DFT results

| compound | symmetry | case | theory | atomic volume [A^3/atom] | experimental value |
|---|---|---|---|---|---|
| cubic perovskite rubidium magnesium fluoride | #221 | - | DFT-r2SCAN | 13.4 | - |
| trigonal platinum(IV) sulfide (PtS₂) | #164 | - | PBE+D3(BJ) | 17.3 | volume 18.26 Å³/atom (diffraction) |
| monoclinic In₃Al₂BP₆ | #8 | - | DFT-PBE | 21.7 | - |
| rutile (titania) | - | (001)-plane biaxial strain: +1.5% | GFN1-xTB (tight binding) | 9.5 | unstrained TiO2 (P42/mnm): volume 10.41 Å³/atom (diffraction) |
| tetragonal Ba₂TiSnO₆ | #123 | (001)-plane biaxial strain: +2% | DFT-r2SCAN | 13.8 | - |
| CoCuGaSb | Pmc21 | -1% biaxial strain in the (001) plane | SevenNet-l3i5 (machine-learned potential) | 15.7 | - |
| monoclinic Pb₄SSeTe₂ | #12 | - | DFT (LDA) | 29.3 | - |
| cubic Nd₆Co₆As₁₇ | #217 | - | DFT-PBE | 20.3 | - |
| tetragonal bismuth oxyselenide (Bi₂O₂Se) | #139 | - | DFT-PBEsol | 18.2 | volume 18.49 Å³/atom (diffraction) |
| rhombohedral Li₂TaNbO₆ | #146 | +2.4% strain applied along the [1-100] axis | PET-OMAD-S (machine-learned potential) | 10.6 | - |
| hexagonal NbMoNi₆ | #187 | - | DFT-PBEsol | 11.7 | - |
| nickel (Ni) | - | - | DFT-r2SCAN | 10.5 | volume 10.94 Å³/atom (diffraction) |
| orthorhombic GaB₂N₃ | #42 | - | rVV10 | 10.7 | - |
| IrPt2NiSi4 | Pm | at 4 GPa | DFT-PBE | 14.1 | - |
| VCo2 | P-3m1 | - | PET-OMat-S (machine-learned potential) | 11.4 | - |
| orthorhombic Zr₂TiSiO₈ | #65 | - | DFT-PBE | 11.2 | - |